{"compound": "Rb2LiGaF6", "space_group": "Fm-3m", "method": "DFT (PBE)", "calculated least direct gap [eV]": 6.02}
{"compound": "alpha-Bi2O3", "space_group": "P21/c", "method": "hybrid DFT (HSE06)", "calculated least direct gap [eV]": 3.58, "measured": "Bi2O3 (β, tetragonal, P-421c): band gap = 2.58 eV"}
{"compound": "SrTh2I6", "space_group": "C2/m, no. 12", "method": "hybrid DFT (HSE06)", "calculated least direct gap [eV]": 0.90}
{"compound": "pyrochlore Lu2Ru2O7", "method": "hybrid DFT (HSE06)", "calculated least direct gap [eV]": 1.77}
{"compound": "Cd2GeSi3As4", "space_group": "P1", "method": "hybrid DFT (HSE06)", "calculated least direct gap [eV]": 1.37}
{"compound": "LiLu3O5", "space_group": "P-1, no. 2", "method": "hybrid DFT (HSE06)", "calculated least direct gap [eV]": 5.86, "density [g/cm³]": 8.65, "energy above competing phases [meV/atom]": 59}
{"compound": "Cr3SCl7", "space_group": "P3m1, no. 156", "method": "r²SCAN+rVV10", "calculated least direct gap [eV]": 2.03}
{"compound": "Na2NiO3", "space_group": "C2/m, no. 12", "method": "DFT (PBE)", "calculated least direct gap [eV]": 0.85}
{"compound": "rock-salt CsBr", "space_group": "Fm-3m", "method": "hybrid DFT (HSE06)", "calculated least direct gap [eV]": 5.57, "measured": "CsBr (Pm-3m): band gap = 7.3 eV"}
{"compound": "SrCdO2", "space_group": "Pmmn, no. 59", "method": "hybrid DFT (HSE06)", "calculated least direct gap [eV]": 3.42, "density [g/cm³]": 6.46, "energy above competing phases [meV/atom]": 16}
{"compound": "Cs2ZrI6", "space_group": "Fm-3m", "method": "hybrid DFT (HSE06)", "calculated least direct gap [eV]": 2.64}
{"compound": "Ag2CdSnTe4", "space_group": "I-42m, no. 121", "method": "hybrid DFT (HSE06)", "calculated least direct gap [eV]": 0.59}